Simulation summary

Calculations on Cu2YGaS4 (I-4) with SevenNet-l3i5 (machine-learned potential) yield a bulk modulus of 63 GPa.
With PBE, we obtain for ordered Ta0.625Nb0.375C (R3m) (-0.75% uniaxial deformation along [0001]) a lattice constant a of 3.175 Å, a lattice constant c of 61.61 Å, a density of 11.85 g/cm³, a mean distance to the nearest neighbour of 2.233 Å, a shortest distance from Ta to its first shell of neighbours of 2.225 Å and a longest distance from Ta to its first shell of neighbours of 2.242 Å.
With PBE+D3(BJ), we obtain for AlB5P6 (P-6m2) a lowest optical phonon at the zone centre (negative if imaginary) of -433.5 cm⁻¹.
With r2SCAN, we obtain for NbW2Ge3Si3 (I4mm) (-1% biaxial strain in the (100) plane) a volume of 14.4 Å³ per atom.
With optB88-vdW, we obtain for ordered NiGe0.5Si0.5 (Pmn2_1) a density of states within about 0.2 eV of the Fermi level of 0.308 states/eV per atom.
With PBE, we obtain for an isolated sheet of lead fluoride an ionization potential of 6.99 eV.
With PBEsol, we obtain for Bi2Pt2SrZr (R3m) ((0001) plane strained biaxially by +0.75%) a lattice constant a of 4.706 Å, a lattice constant c of 23.77 Å, a density of 10.79 g/cm³, a mean distance to the nearest neighbour of 2.775 Å, a shortest distance from Sr to its first shell of neighbours of 3.056 Å and a longest distance from Sr to its first shell of neighbours of 3.408 Å.
Calculations on pyrochlore Hg2Nb2O7 ((001) plane strained biaxially by +0.5%) with PBEsol yield a calculated smallest direct gap of 0.948 eV.
With PBE, we obtain for FeNi3 (R-3m) ((0001) plane strained biaxially by -1.5%) a density of states within about 0.2 eV of the Fermi level of 1.180 states/eV per atom, a mean Fermi velocity of 2.816 10⁵ m/s, a spin polarisation near the Fermi level of -59.52 % and a largest spin moment on one atom of 2.310 μB. As measured, unstrained FeNi3 (Pm-3m) has an ordered moment of 2.75 μB (for Fe, neutron diffraction).
With PBEsol, we obtain for AlGaInP3 (Pmm2) an energy of formation of -0.38 eV per atom.
With rev-vdW-DF2, we obtain for h-boron nitride (P6_3/mmc) (-2.4% uniaxial deformation along [1-100]) a lattice constant a of 2.469 Å, a lattice constant c of 6.538 Å, a density of 2.354 g/cm³, a mean distance to the nearest neighbour of 1.425 Å, a shortest distance from B to its first shell of neighbours of 1.425 Å and a longest distance from B to its first shell of neighbours of 1.442 Å. When unstrained BN (hexagonal (h-BN), P63/mmc) is measured, a = 2.504, c = 6.661 Å. When unstrained BN (hexagonal, P63/mmc) is measured, the density is 2.27 g/cm³ (ceramic, sintered).
With PBE0, we obtain for ordered In0.5Ga0.5N (P3m1) a calculated band gap of 2.15 eV. As measured, In0.5Ga0.5N (alloy, wurtzite, P63mc) has a band gap of 1.75 eV (film, 295 K, optical absorption).
With PBE+D3(BJ), we obtain for Sb8Se3Te (P3m1) an energy of formation of -0.10 eV per atom.
Calculations on Co3HfP2 (P6/mmm) with revPBE yield a net moment of 0.17 μB per atom.
Calculations on AsGa6P4Sb (Cm) with PBE0 yield a calculated smallest direct gap of 2.405 eV.
Calculations on CoPt2Si6 (I4/mmm) with PET-OMat-S (machine-learned potential) yield a volume of 15.1 Å³ per atom.